DFT results

Hf2CoGe2 (Cmmm), Ir_Co, site fraction 1/6 by DFT-r2SCAN => N(E) within ~0.4 eV of EF 0.419 states/eV per atom
ScAl2Si (I-4m2), neutral Al vacancy (site 2 of 2), 36-atom cell by HSEsol => N(E) within ~0.4 eV of EF 0.344 states/eV per atom
LaZr4Se8 (R-3m) by DFT-HSE06 => N(E) within ~0.4 eV of EF 0.332 states/eV per atom
Mn3FeP2 (Pmc21), neutral Fe_P (site 2 of 2), simulation box of 24 atoms by DFT-PBEsol => N(E) within ~0.4 eV of EF 0.897 states/eV per atom, spin polarisation in the vicinity of the Fermi level -1.58 %, cell spin magnetic moment 1.297 μB, maximum local spin moment 2.343 μB
Ni7GeSb2P2 (I4/mmm), In substituting for Ge, 1 in 4 by mBEEF => N(E) within ~0.4 eV of EF 0.402 states/eV per atom
Ti2Pt9In (P4/mmm) by DFT-HSE06 => N(E) within ~0.4 eV of EF 0.315 states/eV per atom
La2MnPt3As4 (P-4m2), neutral V_Pt (4-fold site), simulation box of 30 atoms by DFT-r2SCAN (remark: not the ground state) => N(E) within ~0.4 eV of EF 0.368 states/eV per atom, spin polarisation in the vicinity of the Fermi level -15.70 %, cell spin magnetic moment 12.39 μB, maximum local spin moment 3.870 μB
CaFe2Al3 (Cmcm), neutral N interstitial, 24-atom cell by SOGGA => N(E) within ~0.4 eV of EF 0.633 states/eV per atom, spin polarisation in the vicinity of the Fermi level -21.25 %, cell spin magnetic moment 9.689 μB, maximum local spin moment 1.388 μB
Ca2TiRh4As3 (P-4m2), P substituting for As (4-fold site), 1 in 9 by DFT-HSE06 => N(E) within ~0.4 eV of EF 0.426 states/eV per atom
Nb10Si6C (P-31m) by TASK => N(E) within ~0.4 eV of EF 0.424 states/eV per atom
Sr2TiAlO6 (Fm-3m), Y_Sr, site fraction 1/8 by DFT-HSE06 => N(E) within ~0.4 eV of EF 0.297 states/eV per atom
CoNiSi (Pnma) by DFT-PBEsol => N(E) within ~0.4 eV of EF 0.788 states/eV per atom
NpAl2 (Fd-3m) by DFT-r2SCAN (remark: doubtful: the cell isn't fully relaxed) => N(E) within ~0.4 eV of EF 1.990 states/eV per atom, spin polarisation in the vicinity of the Fermi level 79.31 %, maximum local spin moment 4.113 μB [experiment: ordered moment = 1.51 μB (polycrystal, for Np, Mössbauer hyperfine field)]
Ta6Mo5Co (Immm) by DFT-HSE06 => N(E) within ~0.4 eV of EF 0.458 states/eV per atom
Hf5ZrC3N3 (Amm2), S_N (next to 5 Hf and 1 Zr), 16.7% S doping by DFT-r2SCAN => N(E) within ~0.4 eV of EF 0.215 states/eV per atom
Mo2ReSnS8 (Imm2) by rVV10 => N(E) within ~0.4 eV of EF 0.140 states/eV per atom
AgSn5Sb4 (Fmmm), Al_Sn (next to 1 Ag and 5 Sb), site fraction 1/15 by DFT (LDA) => N(E) within ~0.4 eV of EF 0.486 states/eV per atom
TiV3N (P4/mmm) by DFT-r2SCAN => N(E) within ~0.4 eV of EF 0.894 states/eV per atom
MoPt2Ge3 (Pmc21), neutral V_Ge (next to 2 Ge, 2 Mo and 4 Pt), simulation box of 24 atoms by DFT-PBEsol => N(E) within ~0.4 eV of EF 0.379 states/eV per atom
TiNiSi4 (C2/m), neutral V_Si (next to 4 Ni and 6 Si), simulation box of 36 atoms by DFT-HSE06 => N(E) within ~0.4 eV of EF 0.258 states/eV per atom
YNbAsO (P4/nmm), neutral As vacancy, 32-atom cell by DFT-PBEsol => N(E) within ~0.4 eV of EF 0.374 states/eV per atom
CaBSi (P-6m2), C substituting for B, 25% C by rMS-RPBEl => N(E) within ~0.4 eV of EF 0.327 states/eV per atom
Hf4ZrN4 (I4/m), neutral V_N, simulation box of 36 atoms by DFT-r2SCAN => N(E) within ~0.4 eV of EF 0.367 states/eV per atom
SrCu2SnSb2 (P-3m1), neutral V_Sb, simulation box of 24 atoms by DFT-HSE06 => N(E) within ~0.4 eV of EF 0.300 states/eV per atom
Fe3Co3Ga2 (Pmmm) by DFT-PBEsol => N(E) within ~0.4 eV of EF 0.775 states/eV per atom, spin polarisation in the vicinity of the Fermi level -15.58 %, G_VRH 76.68 GPa, Hill Young's modulus EH 203.6 GPa, maximum local spin moment 2.659 μB, Poisson's ratio (Hill) 0.327
RuRh5Pd2 (I4/mmm), neutral V_Rh (next to 8 Rh and 4 Ru), simulation box of 32 atoms by DFT-HSE06 => N(E) within ~0.4 eV of EF 1.019 states/eV per atom
Nb3Te (Pm-3n), Se substituting for Te, 6.25% Se by DFT-HSE06 => N(E) within ~0.4 eV of EF 0.442 states/eV per atom
Ba2Ti6O13 (C2/m), Lu_Ti (site 3 of 3), site fraction 1/12 by DFT-PBEsol => N(E) within ~0.4 eV of EF 0.295 states/eV per atom
Ba2SrTaO6 (P21/c), K_Sr, site fraction 1/4 by DFT (LDA) => N(E) within ~0.4 eV of EF 1.018 states/eV per atom
Ti3Co2Pd2As4 (Pm), Au_Pd (10-fold site), site fraction 1/6 by DFT (LDA) => N(E) within ~0.4 eV of EF 0.660 states/eV per atom
TiCrN2 (P-3m1), Co_Cr (site 2 of 2), site fraction 1/12 by DFT-r2SCAN (remark: not the ground state) => N(E) within ~0.4 eV of EF 0.325 states/eV per atom, spin polarisation in the vicinity of the Fermi level -5.48 %, cell spin magnetic moment 32.42 μB, maximum local spin moment 2.616 μB
Hf5MoSi4 (P4/m) by DFT-r2SCAN => N(E) within ~0.4 eV of EF 0.430 states/eV per atom